Computed values

crystal & space group & case & measured & method & remark & result \\
\hline
CrB4 & Pnnm & (010) surface, 10.9 Å film & - & LDA & doubtful: it includes the strain energy of another functional's geometry & surface energy 4.70 J m-2 \\
LaPd$_2$Sb$_2$(100) surface & P4/nmm & 4.6-Å-thick slab & bulk LaPd2Sb2 (P4/nmm): band gap 0 eV (a metal, no gap) & AM05 & - & computed bandgap energy 0.00 eV \\
Na3PaF8 & I4/mmm & Cd substituting for Na (site 1 of 2), 1 in 6 & - & PBEsol & - & a 5.471 Å; c lattice constant 10.93 Å; mean dopant-site bond length (CN = 8) 2.332 Å; per-atom volume change ΔV/V$_0$ 1.257 % \\
SnSSe & P3m1 & 2D sheet, 1L & - & rev-vdW-DF2 & - & computed minimum direct energy gap 1.318 eV \\
LaIrSi$_3$ & I4mm & Al$_{Si}$ (5-fold site), 3.7% Al-doped & - & SCAN & - & near-Fermi-level density of states (DOS, window half-width ≈ 0.4 eV) 0.298 states/eV per atom \\
K & - & (0001) surface slab, with a thickness of about 8 Å & - & PBE+D3(BJ) & - & workfunction 2.38 eV \\
TiGeSi & C2/c & - & - & r2SCAN & - & average volume per atom 14.9 Å³/atom \\
ScAl$_2$InN$_4$ & Pmmm & - & - & MACE-MPA-0+D3(BJ) (machine-learned potential) & - & formation energy -0.99 eV atom⁻¹ \\
CoRh$_2$O$_4$ & I4$_1$/amd & Sb$_{Co}$, 1 in every 4 substituted & - & PBEsol+U & doubtful: the moment doesn't fit the electron count, so bands are partly filled on this k-mesh & cell spin magnetic moment 2.9 μ_B; max. atomic spin moment m$_s$ 2.595 μ_B \\
orthorhombic tridymite (SiO$_2$) & C222$_1$ & (110) surface plane, 4.4-Å-thick slab & bulk SiO2 (P42/mnm): optical gap 8.75 eV (single crystal, 290 K, optical absorption threshold) & HSE06@PBE & - & computed minimum direct energy gap 7.345 eV \\
Bi$_3$SbSe$_2$STe$_3$ & Cm & - & - & PBE+D3(BJ) & - & average volume per atom 30.1 Å³/atom \\
rock-salt HfC & Fm-3m & neutral C vacancy, 32-atom cell, Hf-rich & - & PBE & doubtful: it includes the strain energy of another functional's geometry & defect formation energy -0.59 eV \\
GeSiO$_4$ & P2/c & neutral V$_{Ge}$, 24-site supercell & - & r2SCAN & - & cell spin magnetic moment 4 μ_B; max. atomic spin moment m$_s$ 0.529 μ_B \\
Hg$_2$Ba$_4$CoCuO$_8$ & I4/mmm & - & - & PBEsol & - & ρ 6.970 g cm⁻³; average nearest-neighbour interatomic distance 2.136 Å; a 5.436 Å; c lattice constant 19.37 Å; average distance from Cu to its 4 nearest neighbors 1.992 Å; average distance from Co to its 4 nearest neighbors 1.852 Å \\
Cd$_5$Zn$_5$S$_2$Te$_8$ & P1 & neutral V$_{Cd}$ (site 4 of 5), 40-atom supercell, referenced to the pure elements & - & PBEsol & - & defect formation energy 2.05 eV \\
LaNbO4 & P2/c & - & LaNbO4 (monoclinic, C2/c): density 5.906 g/cm³ (powder, X-ray density, XRD unit cell) & r2SCAN & - & ρ 5.949 g cm⁻³; average nearest-neighbour interatomic distance 1.995 Å; a 5.296 Å; b-axis length 5.705 Å; c lattice constant 5.494 Å; conventional-cell β 95.77 ° \\